Simulation summary

NiPtTe2 in R3m, #160
functional: r²SCAN+rVV10
volume per atom: 21.4 Å^3/atom

Sr2MgSnO5 in Cmc21
functional: r2SCAN
volume per atom: 13.8 Å^3/atom

Rb2TaPo3O12 in R-3m
functional: r2SCAN
volume per atom: 17.1 Å^3/atom

C12H36Br8N6O2Pd3 in P-1
functional: r²SCAN+rVV10
volume per atom: 10.7 Å^3/atom

RbGe in P-43n
functional: r2SCAN
volume per atom: 36.3 Å^3/atom
measured: volume 35.92 Å³/atom (296 K, diffraction)

Cs2TiI6 in Fm-3m
functional: r²SCAN+rVV10
volume per atom: 41.4 Å^3/atom

GaNi14Ta in P4/mmm, #123
functional: r2SCAN
volume per atom: 11.1 Å^3/atom

Bi4CaO13Si3 in P63, #173
functional: r2SCAN
volume per atom: 13.6 Å^3/atom

Ga13Mg3 in Amm2, #38
functional: r2SCAN
volume per atom: 18.0 Å^3/atom

AcP5 in P21/m, #11
functional: r2SCAN
volume per atom: 23.6 Å^3/atom

Mn3Au11 in C2/m
functional: r2SCAN
volume per atom: 17.0 Å^3/atom

Be5Sc in P6/mmm, #191
functional: r2SCAN
volume per atom: 10.4 Å^3/atom

VO2(IO3) in Cc
functional: r²SCAN+rVV10
volume per atom: 13.6 Å^3/atom

C9H9ClN4O in P-1
functional: r²SCAN+rVV10
volume per atom: 9.6 Å^3/atom
measured: volume 10.42 Å³/atom (293 K, diffraction)

InLa2NY in P4/mmm, #123
functional: r²SCAN+rVV10
volume per atom: 25.3 Å^3/atom

I6NbSn in C2/m, #12
functional: r²SCAN+rVV10
volume per atom: 41.7 Å^3/atom

FrCmO2 in P63/mmc
functional: r2SCAN
volume per atom: 20.5 Å^3/atom

In2Sc3Te6 in C2/m, #12
functional: r²SCAN+rVV10
volume per atom: 30.8 Å^3/atom

NdSe4SmTl2 in P2/m, #10
functional: r²SCAN+rVV10
volume per atom: 30.0 Å^3/atom

Y2CoSn3 in Cm
functional: r2SCAN
volume per atom: 23.3 Å^3/atom

MnO4W in C2/c, #15
functional: r²SCAN+U+rVV10
volume per atom: 11.4 Å^3/atom
measured: MnO4W (P2/c): volume 11.53 Å³/atom (diffraction)

Br6Li2PbSn in R3, #146
functional: r²SCAN+rVV10
volume per atom: 28.5 Å^3/atom

Nb2Se4Zn in C2/m, #12
functional: r2SCAN
volume per atom: 20.2 Å^3/atom

Au2CaEuGe2 in Imm2, #44
functional: r2SCAN
volume per atom: 21.7 Å^3/atom

Y4V2Zn3C3 in C2/c
functional: r2SCAN
volume per atom: 17.0 Å^3/atom

Fe2InPd8 in C2/m, #12
functional: r2SCAN
volume per atom: 15.0 Å^3/atom

Ag2Au3Sn in Cmmm, #65
functional: r2SCAN
volume per atom: 18.4 Å^3/atom

Y7Mg in Fm-3m
functional: r2SCAN
volume per atom: 32.0 Å^3/atom

AuBiS2 in P2/c, #13
functional: r²SCAN+rVV10
volume per atom: 26.6 Å^3/atom

AlPd3Sr2Zn4 in P-4m2, #115
functional: r2SCAN
volume per atom: 19.8 Å^3/atom

AgO8PtS2 in C2/m, #12
functional: r2SCAN
volume per atom: 13.1 Å^3/atom

Hf2Pd9Al in P4/mmm
functional: r2SCAN
volume per atom: 15.4 Å^3/atom